First-principles data

Within r2SCAN, Rb3SrCd2F9 (rubidium strontium cadmium fluoride) in P-3m1, no. 164 is found to have a r2SCAN band gap before spin-orbit correction of 4.88 eV.

Within r2SCAN, MgNb2O6 (magnesium niobium oxide) in P21/c, no. 14 is found to have a r2SCAN band gap before spin-orbit correction of 3.46 eV. Measurements on MgNb2O6 (Pbcn) find an optical gap of 4.2 eV (single crystal, 15 K, optical absorption edge).

AcAlMoO6 (actinium aluminum molybdenum oxide) in P312, no. 149 was studied in r2SCAN, where its r2SCAN band gap before spin-orbit correction equals 2.51 eV.

Ag2InGaO4 in P-3m1 was studied in r2SCAN, where its r2SCAN band gap before spin-orbit correction equals 0.85 eV.

CaBi6O4(PO4)4 in P-1 was studied in r2SCAN, where its r2SCAN band gap before spin-orbit correction equals 4.16 eV.

CaMg3O4 (calcium magnesium oxide) in Pmmm, no. 47 was studied in r2SCAN, where its r2SCAN band gap before spin-orbit correction equals 4.91 eV.

Within r2SCAN, C18H15NO5 in Cc, no. 9 is found to have a r2SCAN band gap before spin-orbit correction of 3.23 eV.

C13H12ClNO in P-1 was studied in r2SCAN, where its r2SCAN band gap before spin-orbit correction equals 3.59 eV.

Na2BaPtH8 (sodium barium platinum hydride) in P-3m1, no. 164 was studied in r2SCAN, where its r2SCAN band gap before spin-orbit correction equals 1.53 eV.

IKO3U in P21/m, no. 11 was studied in r2SCAN, where its r2SCAN band gap before spin-orbit correction equals 1.49 eV.

Within r2SCAN, Ca6Se5Te in C2/m, no. 12 is found to have a r2SCAN band gap before spin-orbit correction of 2.31 eV.

Within r2SCAN, GeORbSe2Tl in C2/m, no. 12 is found to have a r2SCAN band gap before spin-orbit correction of 2.26 eV.

C10H12ClNO3S in P-1 was studied in r2SCAN, where its r2SCAN band gap before spin-orbit correction equals 4.01 eV.

Ba2InAlTe5 (barium indium aluminum telluride) in Cmc21, no. 36 was studied in r2SCAN, where its r2SCAN band gap before spin-orbit correction equals 1.06 eV.

Within r2SCAN, HO3PSn in Cc, no. 9 is found to have a r2SCAN band gap before spin-orbit correction of 3.82 eV.

Zr2PdPtSn2 intermetallic in Pm, no. 6 was studied in r2SCAN, where its r2SCAN band gap before spin-orbit correction equals 0.74 eV.